Computed values

When SnTiO₃ in P2₁/m is calculated with r2SCAN (remark: doubtful), the conduction-band effective mass is 3.37 m₀. When cubic BaMoO₃ is calculated with rev-vdW-DF2, the mean density of states in a window of roughly ±0.4 eV centred on EF is 0.427 states/eV per atom. We ran HSE06 on MgZn₃S₂Se₂ in Pm and found that its conduction-band effective mass is 0.18 m₀. When Fe₃B₄ in Immm is calculated with r2SCAN+rVV10, the mean density of states in a window of roughly ±0.4 eV centred on EF is 0.419 states/eV per atom, the spin polarisation in the vicinity of the Fermi level is -32.09 % and the largest on-site spin moment is 1.843 μB. When the (110) surface of Ba2CaWO6 in Fm-3m (8.9 Å film) is calculated with HISS+SOC (remark: doubtful: it includes the strain energy of another functional's geometry), the surface energy per unit area is 1.09 J/m^2. When Ti₃SnH in Pm3̄m is calculated with PBEsol+DMFT, the maximum long-time d-shell magnetic moment in the paramagnetic phase is 0.311 μB and the maximum short-time (τ = 0) d-shell moment is 1.657 μB. We ran PBEsol on a Ge atom occupying a Ga lattice site (Ge_Ga) in AuGa₂Se₄ in P4̄2m (substituted fraction x = 1/8) and found that its substitutional energy is 0.61 eV. We ran PBEsol on Ta2Co3Cu3 in Cm and found that its separation of the closest pair of atoms is 2.481 angstrom. We ran r2SCAN+rVV10 on PdCuBr6 in C2/m (remark: doubtful: it includes the strain energy of another functional's geometry) and found that its formation energy is -0.53 eV per atom. We ran HSE12 on the (001) surface of AuAsTe in C2/m (6.6 Å slab) (remark: doubtful: this k-mesh is coarse for a metal) and found that its ionization energy is 5.13 eV. We ran PBEsol on BaPd₂InAl in P4/nmm and found that its bulk modulus K is 75 GPa. We ran r2SCAN on an I atom occupying a Se lattice site (I_Se) (site 3 of 3) in Mg₃Zn₅S₅Se₃ in P3m1 (substituted fraction x = 1/12) and found that its cell length a is 3.983 angstrom, its lattice parameter c is 25.93 angstrom, its ⟨d⟩ from the doped site to its 4 NNs is 2.789 angstrom and its per-atom volume change ΔV/V0 is 1.614 %. We ran mBEEF on a neutral Hf vacancy (Vac_Hf) (site 4 of 4) in VHf₄TaC₆ in P1 (36-atom supercell, referenced to the pure elements) (remark: doubtful: it includes the strain energy of another functional's geometry) and found that its formation enthalpy is 7.71 eV. When the (100) surface of Ba2ScO4 in I4/mmm (6.2 Å film) is calculated with HSE06 (remark: doubtful: it includes the strain energy of another functional's geometry), the surface energy per unit area is 0.78 J/m^2. We ran r2SCAN on a Te atom occupying a Se lattice site (Te_Se) in Sc₄Sb₃Se in Pmm2 (substituted fraction x = 1/4) and found that its cell length a is 4.110 angstrom, its lattice constant b is 6.832 angstrom, its lattice parameter c is 7.136 angstrom, its ⟨d⟩ from the doped site to its 6 NNs is 2.987 angstrom and its per-atom volume change ΔV/V0 is 1.204 %. We ran HSE06 on a P atom occupying an O lattice site (P_O) (site 4 of 4) in Hf₂SnGeO₈ in Cmm2 (substituted fraction x = 1/32) and found that its calculated largest gap near EF is 2.571 eV, its calculated E_LUMO − E_HOMO is 2.571 eV, its total magnetization of the cell is 1 μB and its largest on-site spin moment is 0.491 μB. We ran TM on Sr₂ZnAsBi in Cmc2₁ and found that its calculated E_LUMO − E_HOMO is 0.082 eV. We ran PBEsol on a Ge atom occupying a Nb lattice site (Ge_Nb) in NbAsO₅ in P4/n (substituted fraction x = 1/8) and found that its total magnetization of the cell is 1 μB and its largest on-site spin moment is 0.691 μB. We ran HSE06 on a neutral As vacancy (V_As) (site 4 of 6) in GaAl₆As₆Sb in Cm (supercell size: 42 atoms) and found that its calculated largest gap near EF is 0.419 eV and its calculated E_LUMO − E_HOMO is 0.000 eV. We ran r2SCAN+rVV10 on BaFeRhAs₂ in I4̄m2 and found that its atomic volume is 20.3 Å3/atom. We ran N12 on Pd₅S₂ in C2/c (remark: doubtful: it includes the strain energy of another functional's geometry) and found that its formation energy is -0.20 eV per atom. We ran r2SCAN on the (110) surface of CoPtNi2Al4 in P4mm (6.1 Å film) and found that its E_vac − EF is 4.89 eV. When the (110) surface of MgZn2O3 in C2221 (12.9 Å film) is calculated with SOGGA, the calculated smallest valence-to-conduction band gap at the same k-point is 1.348 eV. Measurements on MgZn2O3 (alloy, P63mc) find a band gap of 3.99 eV (film, optical transmission). When the (10-10) surface of TiPd2In in P63/mmc (7.6 Å film) is calculated with LDA (remark: doubtful: it includes the strain energy of another functional's geometry), the surface energy per unit area is 2.05 J/m^2. When a Sb atom occupying a Zr lattice site (Sb_Zr) in ordered Zr₀.₅Ti₀.₅Se₂ in P2/m (substituted fraction x = 1/4) is calculated with rev-vdW-DF2, the mean density of states in a window of roughly ±0.4 eV centred on EF is 0.292 states/eV per atom. We ran rVV10 on W₂V₂S₅Se₃ in P3m1 and found that its formation energy is -0.79 eV per atom. When neutral In on the Al site (In_Al) in In₂AlP₃ in C222₁ (24-atom supercell, referenced to the pure elements) is calculated with r2SCAN, the formation enthalpy is 0.84 eV. We ran r2SCAN+rVV10 on GeBi₂Se₄ in R3̄m and found that its cell length a is 4.090 angstrom, its lattice parameter c is 39.17 angstrom, its D_calc is 7.079 g/cc, its mean nearest-neighbour distance is 2.836 angstrom and its average layer spacing d_avg is 13.06 angstrom. When Co substituting for Rh in AcRhH6 in R-3m (1 in 4) is calculated with HSE06, the substitutional energy is 0.98 eV. When Zn substituting for Cu in CuIn2PSe2 in I-4m2 (1 in 5) is calculated with vdW-DF-C09 (remark: doubtful: it includes the strain energy of another functional's geometry), the substitutional energy is -0.30 eV. When the (110) surface of RuCoGaGe in F4̄3m (6.2 Å slab) is calculated with HSE06, the E_vac − EF is 4.75 eV. When a Bi atom occupying a Mo lattice site (Bi_Mo) (site 1 of 2) in Mo₂VSnS₈ in P3m1 (substituted fraction x = 1/6) is calculated with vdW-DF-cx (remark: doubtful: it includes the strain energy of another functional's geometry), the substitutional energy is 4.51 eV.